We ran DFT (r2SCAN) on Li2SnGe (I4/mmm) and found that its resistivity at 300 K is 9.6 μΩ cm.

When YThSbTe (P4/mmm) is calculated with DFT (r2SCAN), the resistivity at 300 K is 32.7 μΩ cm.

When Sc₂NCl₂ (P3̄m1) is calculated with DFT (r2SCAN), the resistivity at 300 K is 40.2 μΩ cm.

Measurements on ScB2 (P6/mmm) find a resistivity of 15 μΩ cm (295 K). We ran DFT (PBEsol) on AlB2-type ScB₂ and found that its resistivity at 300 K is 7.7 μΩ cm.

We ran DFT (r2SCAN) on Ni₄Be₃Si₃ (P3m1) and found that its resistivity at 300 K is 7.9 μΩ cm.

We ran DFT (r2SCAN) on NiRhBe₂ (Fm3̄m) and found that its resistivity at 300 K is 3.8 μΩ cm.

We ran DFT (r2SCAN) on WGaAl4 (P6322) and found that its resistivity at 300 K is 11.3 μΩ cm.

When BaPtGe₃ (I4mm) is calculated with DFT (PBEsol), the resistivity at 300 K is 19.0 μΩ cm.

We ran DFT (PBEsol) on Zr2NH2 (P-3m1) and found that its resistivity at 300 K is 15.1 μΩ cm.

We ran DFT (r2SCAN) on MoTc₂Al (Fm3̄m) and found that its resistivity at 300 K is 18.0 μΩ cm.

When La₃CuAl₃Ge₂ (P6̄2m) is calculated with DFT (PBEsol), the resistivity at 300 K is 88.1 μΩ cm.

When CaNiAl₄ (Cmcm) is calculated with DFT (r2SCAN), the resistivity at 300 K is 12.8 μΩ cm.

In experiments on YGe (Cmcm), the resistivity is 79 μΩ cm (298 K). We ran DFT (PBEsol) on CrB-type YGe and found that its resistivity at 300 K is 25.2 μΩ cm.

We ran DFT (PBEsol) on LiNiAl2 (Fm-3m) and found that its resistivity at 300 K is 4.9 μΩ cm.

We ran DFT (r2SCAN) on PbNbS2 (P-6m2) and found that its resistivity at 300 K is 21.3 μΩ cm.

When Ti₂ZnAl₃ (Cmmm) is calculated with DFT (r2SCAN), the resistivity at 300 K is 16.7 μΩ cm.